Simulation summary

Bi2SbGaSe6 in R3m was studied in r²SCAN+D3(BJ), where its volume equals 26.6 Å³/atom.
Within PBEsol, Zr2Ti2Si3 in C2/m is found to have an energy of formation of -0.68 eV/atom.
LiNb13O33 in C2/m was studied in r2SCAN, where its volume equals 14.1 Å³/atom.
Within PBEsol, Al2TiO5 in Pnnm (at 10 GPa) is found to have a volume of 11.0 Å³/atom.
Within LDA, VPt2SSe5 in P3m1 (FM) is found to have a net moment of 0.14 μB/atom.
Fe2Co3In in C2/m was studied in PET-OMat-S (machine-learned potential), where its energy of formation equals 0.11 eV/atom.
InB3N3Sb in Cm was studied in PBEsol, where its energy of formation equals -0.75 eV/atom.
Within HSE06, CdGa4P4S in R3m is found to have a theoretical smallest direct gap of 2.426 eV.
Within PBEsol, SrCa5Ir2O12 in P1 is found to have a net moment of 0.30 μB/atom.
Within r2SCAN, Hf4CrN4 in I4/m is found to have a density of 12.54 g/cm³, a mean distance to the nearest neighbour of 2.164 Å, a lattice constant a of 6.953 Å, a lattice constant c of 4.505 Å and a mean distance from the Cr site to its 4 nearest neighbours of 2.168 Å.
Ta5C3P2 in R-3m (+3% uniaxial deformation along [0001], cell otherwise fixed) was studied in PBEsol, where its density of states within about 0.2 eV of the Fermi level equals 0.274 states/eV per atom, its energy relative to the unstrained cell equals 15.74 meV/atom and its uniaxial stress, positive in tension equals 13.05 GPa.
Within MACE-MPA-0 (machine-learned potential), W4Fe in I4/m is found to have an elastic constant C44 of 110.2 GPa, a Poisson's ratio (Hill average) of 0.336, a longitudinal speed of sound in a polycrystal of 4.950 km/s, a transverse speed of sound in a polycrystal of 2.461 km/s and an elastic Debye temperature of 331.9 K.
Within MACE-MPA-0 (machine-learned potential), CrRh2Ni9 in P4/mmm is found to have an elastic constant C44 of 126.7 GPa, a Poisson's ratio (Hill average) of 0.305, a longitudinal speed of sound in a polycrystal of 6.022 km/s, a transverse speed of sound in a polycrystal of 3.192 km/s and an elastic Debye temperature of 467.9 K.
Within PBEsol+DMFT, TaPt2Ni in I4/mmm (uniaxially strained by +1% along [001]) is found to have a largest lasting moment of a d shell in the paramagnet of 0.076 μB, a largest instantaneous moment of a d shell of 1.016 μB and a mass enhancement of the quasiparticles of 1.206.
Within PBEsol, LaNi in Cmcm (+2% biaxial strain in (001), no Poisson relaxation) is found to have a density of states within about 0.2 eV of the Fermi level of 0.861 states/eV per atom, a mean Fermi velocity of 3.812 10⁵ m/s, an energy relative to the unstrained cell of 6.651 meV/atom and a mean in-plane stress, positive in tension of 2.291 GPa.
Within SevenNet-0 (machine-learned potential), Ge6Si5C5 in Cm (under 4 GPa pressure) is found to have a volume of 14.1 Å³/atom.
Within SevenNet-0 (machine-learned potential), Rh3PO7 in R3m is found to have a bulk modulus of 155 GPa.
Mg5ZrTa3 in C2/m (C2/m order with 43% unlike pairs) was studied in r2SCAN, where its density of states within about 0.4 eV of the Fermi level equals 0.527 states/eV per atom and its energy relative to the Imm2 order equals -4.730 meV/atom.
Within PBEsol, Nb4GaS8 in F-43m is found to have a volume of 18.7 Å³/atom. As measured, it has a volume of 19.15 Å³/atom (50 K, diffraction).
Within PET-MAD-S 1.6 (machine-learned potential), HfPd2Cu in I4/mmm is found to have a shear modulus (Hill average) of 64.29 GPa, a Young's modulus (Hill average) of 170.0 GPa, an elastic constant C11 of 206.5 GPa, an elastic constant C12 of 154.0 GPa, an elastic constant C13 of 115.2 GPa and an elastic constant C33 of 252.8 GPa.
Nb2MoWPt2Al10 in Fmm2 (under 10 GPa pressure) was studied in WC, where its theoretical band gap equals 0.00 eV.
Mo2TiS2Se4 in P-3m1 (on the lattice of Hf2TiS2Se4) was studied in r²SCAN+rVV10, where its mean distance to the nearest neighbour equals 2.562 Å and its mean distance from the Mo site to its 6 nearest neighbours equals 2.600 Å.
Hf3VS2Se6 in P3m1 was studied in SOGGA11 (remark: doubtful: it includes the strain energy of another functional's geometry), where its energy of formation equals -1.20 eV/atom.
CuNiSn8 in C222 was studied in r2SCAN (remark: doubtful), where its density of states within about 0.2 eV of the Fermi level equals 0.369 states/eV per atom.